According to r2SCAN, tetragonal Zn₅InGe in P4/mmm, tetragonal (keeping the Au₅InGe lattice) (remark: doubtful) has an electronic DOS in a window of about ±0.2 eV centered on the Fermi energy of 0.260 states/eV per atom.

According to PBEsol, trigonal CaMg₅P₄ in P3̄m1, trigonal (biaxial ε_∥ = +1.6%, (0001) plane) has a low-frequency dielectric constant of 19.1.

At the PBEsol level, rhombohedral SrBiSbSnO₆ in R3, rhombohedral shows an average electronic part of the relative permittivity of 5.679, a zero-frequency electronic refractive index (directional average) of 2.383 and a linear birefringence (e-ray index minus o-ray index) of -0.098.

According to N12, InPS3Se in P1 (-1.5% uniaxial strain along [001]) has a computed electronic band gap of 2.29 eV.

At the PBEsol level, cubic MgHf₃O₄ in Pm3̄m, cubic shows an electronic DOS in a window of about ±0.2 eV centered on the Fermi energy of 0.533 states/eV per atom.

According to PET-OMat-S (machine-learned potential), Al6NP5 in Pmm2 has a formation energy per atom of -0.65 eV atom⁻¹.

At the MACE-MPA-0 (machine-learned potential) level, chalcopyrite AgAlSe₂ in I4̄2d, tetragonal (at 1 gigapascals) shows a V/N of 24.9 Å³/atom. In experiments on AgAlSe2 (I-42d) at ambient pressure, the volume is 23.83 Å³/atom (diffraction).

According to BLYP, FeCoSi2 in P4/mmm has an electronic DOS in a window of about ±0.2 eV centered on the Fermi energy of 0.499 states/eV per atom, an average v_F of 3.033 10⁵ m/s, a near-E_F spin polarization of 58.59 % and a highest spin moment of any atom of 0.573 Bohr magnetons.

According to r2SCAN+D3(BJ), trigonal Sn₃S₂Se₄ in P3̄m1, trigonal has a min. optical phonon freq. at Γ (imag. as negative) of 19.13 cm^-1.

At the HSE06 level, orthorhombic ThOF₂ in Pmmn, orthorhombic shows a computed electronic band gap of 6.50 eV.

At the HSE06 level, tetragonal ordered Hf₀.₅Zr₀.₅TiAs in I4mm, tetragonal (at 2.5 gigapascals) shows a V/N of 17.1 Å³/atom.

At the PET-OMat-S (machine-learned potential) level, orthorhombic Pb₃Ge₅ in Amm2, orthorhombic ((010) plane strained biaxially by +2.25%, remaining dimensions unchanged) (remark: doubtful: it relaxed to a cell whose proportions differ from the given one's by over 8%; without LO-TO splitting) shows a maximum zone-center phonon frequency (no LO-TO splitting) of 229 cm^-1.

At the SCAN0 level, rhombohedral Ba₂LaBiO₆ in R3̄, rhombohedral shows a computed electronic band gap of 5.02 eV. Experiment gives Ba2LaBiO6 (phase not stated) an optical gap of 1.77 eV (powder, diffuse reflectance).

At the OFR2 level, tetragonal LuSc₃S₄F₄ in I4mm, tetragonal (biaxial ε_∥ = +2.25%, (110) plane) shows a strain energy E_s of 7.920 meV/atom and a mean in-plane normal stress in the tension-positive convention of 4.055 GPa.

At the HSE06 level, rhombohedral CoGaF₆ in R3̄, rhombohedral shows a magnetic moment per atom of 0.50 μB/atom.

At the PBEsol level, tetragonal Ga₄BSb₅ in I4̄, tetragonal shows a c13 of 41.57 GPa, a c33 of 96.62 GPa, a c44 of 47.26 GPa, a Voigt-Reuss-Hill Poisson ratio ν_VRH of 0.238, a Vickers hardness (empirical model) of 5.686 GPa and an isotropic aggregate V_P of 4.365 km s⁻¹.